Computed values

According to PBEsol, Ti3Ta2NbGe4 in Amm2 (under biaxial strain of +1% in the (001) plane) has a mean density of states in a window of roughly ±0.2 eV centred on EF of 0.364 states/eV per atom, an E_strained − E_unstrained of 2.691 meV/atom and an average in-plane normal stress (+ tensile, − compressive) of 3.024 GPa.

According to rSCAN, RuH3 in Pm-3m (fixed FeH3 cell) has a calculated electronic band gap of 0.00 eV.

At the r2SCAN level, WPt7 in Fm-3m shows a volume of 15.3 Å^3/atom.

At the LDA level, a 2D form of InSiTe3 (+1.5% in-plane biaxial strain) shows an electron affinity of 4.62 eV.

At the LDA level, C13H11Br2N2Sb in Cm (+1% biaxial strain in the (001) plane) (remark: doubtful: the cell may not be fully relaxed) shows a hole effective mass mh* harmonically averaged over directions of 6.753 m₀.

At the HSE06+D3 level, C3H12AlN in R3m (under 3 GPa pressure) shows a volume of 7.8 Å^3/atom.

At the r²SCAN+D3(BJ) level, Pt2Se3 in R-3m (under biaxial strain of -2% in the (0001) plane) shows a lattice parameter along the a axis of 3.664 angstrom, a unit-cell parameter c of 51.51 angstrom, a density ρ of 10.43 g/cm3, a mean nearest-neighbour (NN) spacing of 2.468 angstrom, a distance from selenium to the closest atom in its first coordination shell of 2.422 angstrom and a distance from Se to its farthest first-shell neighbor of 2.502 angstrom.

At the PET-OMAD-S (machine-learned potential) level, NbAu2 in P6/mmm (under biaxial strain of +1% in the (0001) plane) shows a volume of 17.0 Å^3/atom. As measured, unstrained NbAu2 (P6/mmm) has a volume of 16.89 Å³/atom (diffraction).

At the HSE06 level, ordered KTa0.5Nb0.5O3 in Cm (+2% axial strain in the [001] direction) (remark: doubtful) shows a hole effective mass mh* harmonically averaged over directions of 1.589 m₀.

At the HSE12s level, V2Bi5O12 in C2/m (ferromagnetic (110) sheets with alternating magnetization) shows a magnetic moment of 0.05 μB per atom.

At the r2SCAN level, CaTiIrAl in P4/nmm ((110)-plane biaxial strain: -1.5%, cell clamped out of plane) (remark: doubtful: the average over energy may be far from the value at the Fermi level itself, and can even change the other way) shows a mean density of states in a window of roughly ±0.2 eV centred on EF of 0.251 states/eV per atom.

At the SevenNet-l3i5 (machine-learned potential) level, RhCo5 in C2/m shows an enthalpy of formation of 0.03 eV per atom.